{"formula": "Rh4Sc3Te4Y", "sg": "P-43m", "xc": "r2SCAN meta-GGA", "calculated band gap [eV]": 0.74}
{"formula": "BaSrSbI", "sg": "R3m", "case": "Ge substituting for Sb, 1 in 7", "xc": "mTASK", "net spin moment of the cell [μB]": 1, "largest spin moment on one atom [μB]": 0.343}
{"formula": "LaRhNiSnSb", "sg": "P4/nmm", "case": "(100) surface, 4.4 Å film", "xc": "SevenNet-l3i5 (machine-learned potential)", "surface energy [J/m2]": 0.79}
{"formula": "Al2Co5Ti3", "sg": "P4/mmm", "case": "(110) facet, 4.1-Å-thick slab", "xc": "r2SCAN+rVV10", "remark": "doubtful", "calculated band gap [eV]": 0.00}
{"formula": "Fe2P2O7 (iron(II) diphosphate)", "case": "(010)-cut slab, roughly 12 Å in thickness, outermost Fe sites occupied by Sn", "xc": "DFT (PBEsol)", "ionization energy [eV]": 3.93}
{"formula": "AlCNNb", "sg": "P3m1", "xc": "TASK", "density of states within about 0.2 eV of the Fermi level [states/eV per atom]": 0.589, "mean Fermi velocity [10⁵ m/s]": 2.333}
{"formula": "In6N4PAs", "sg": "P3m1", "case": "neutral P-on-In antisite (site 2 of 6), 36-atom cell", "xc": "r2SCAN meta-GGA", "remark": "doubtful: the moment doesn't fit the electron count, so bands are partly filled on this k-mesh", "net spin moment of the cell [μB]": 0.623, "largest spin moment on one atom [μB]": 0.068}
{"formula": "ramsdellite-type titanium(IV) oxide", "case": "point defect Sb_Ti, 6.25% Sb substitution", "expt.": "undoped TiO2 (anatase, I41/amd): band gap = 3.2 eV", "xc": "HISS", "calculated widest gap near the Fermi level [eV]": 3.135, "calculated gap between filled and empty levels [eV]": 1.780, "net spin moment of the cell [μB]": 1, "largest spin moment on one atom [μB]": 0.364}
{"formula": "Fe4Hf5Mo", "sg": "P4/mmm", "case": "(110) facet, 8.8-Å-thick slab", "xc": "r2SCAN meta-GGA", "surface energy [J/m2]": 2.17}
{"formula": "Br2Cl4Cs2Zr", "sg": "C2/m", "xc": "MACE-MPA-0 (machine-learned potential)", "lowest optical phonon at the zone centre (negative if imaginary) [cm⁻¹]": 27.08}
{"formula": "Ge4La3Pt4", "sg": "Immm", "case": "point defect Va_La[0] (12-fold site), 33 atoms/cell", "xc": "BEEF-vdW", "density of states within about 0.4 eV of the Fermi level [states/eV per atom]": 0.683}
{"formula": "MnAuAg", "sg": "I4mm", "case": "(110) surface, 7.1 Å film", "xc": "r2SCAN meta-GGA", "net moment [μB/atom]": 1.53}
{"formula": "B8 aluminum monophosphide", "case": "(11-20) facet, 7.2-Å-thick slab", "xc": "r2SCAN meta-GGA", "ionization energy [eV]": 5.97}
{"formula": "SrLa2S2F4", "sg": "I4/mmm", "case": "Te substituting for S, 1 in 8", "xc": "r2SCAN+D3(BJ)", "remark": "doubtful: it includes the strain energy of another functional's geometry", "substitution energy [eV]": 2.14}
{"formula": "Bi2InSbTe6", "case": "(010)-cut slab, thickness: approx. 10 Å, indexing: ordered cell, substitution: V for outermost Sb", "xc": "r2SCAN meta-GGA", "density of states within about 0.2 eV of the Fermi level [states/eV per atom]": 0.408, "spin polarisation near the Fermi level [%]": 7.98, "largest spin moment on one atom [μB]": 2.772}
{"formula": "Ca2GeSiZn2", "sg": "P-6m2", "case": "point defect Va_Zn[0] (next to 3 Si), relative to the pure elements, supercell of 24 atoms", "xc": "DFT-LDA", "remark": "doubtful: it includes the strain energy of another functional's geometry", "defect formation energy [eV]": 1.67}
{"formula": "AgCs2NbSe4", "sg": "Fddd", "case": "point defect Ti_Nb, on 1 of 4 sublattice sites", "xc": "DFT-LDA", "remark": "doubtful", "net spin moment of the cell [μB]": 0.900}
{"formula": "Cu2LaSb2Sr", "sg": "P-3m1", "case": "(11-20) facet, 4.4-Å-thick slab", "xc": "SG4", "remark": "doubtful: it includes the strain energy of another functional's geometry", "surface energy [J/m2]": 1.01}
{"formula": "laitakarite (Bi4Se3)", "case": "point defect C_Se (3-fold site), on 1 of 12 sublattice sites", "xc": "r2SCAN+D4", "net spin moment of the cell [μB]": 0.000, "largest spin moment on one atom [μB]": 0.000}
{"formula": "AlAu2Ti", "sg": "Fm-3m", "case": "point defect Ag_Au, on 1 of 16 sublattice sites", "xc": "HSE06 hybrid DFT", "density of states within about 0.4 eV of the Fermi level [states/eV per atom]": 0.347}
{"formula": "C2MoW", "sg": "Imm2", "case": "point defect Se_C (next to 4 Mo and 2 W), on 1 of 16 sublattice sites", "xc": "HSE03", "density of states within about 0.4 eV of the Fermi level [states/eV per atom]": 0.134}
{"formula": "CsInVCl6", "sg": "P312", "case": "(11-20) surface, 6.5 Å film", "xc": "HISS", "remark": "not the ground state", "calculated band gap [eV]": 3.42}
{"formula": "AuCoIn2Sb2", "sg": "R-3m", "case": "(11-20) facet, 8.9-Å-thick slab", "xc": "DFT (PBEsol)", "work function [eV]": 4.51}
{"formula": "RuV3", "sg": "Cmcm", "xc": "r2SCAN meta-GGA", "energy of formation [eV/atom]": -0.34}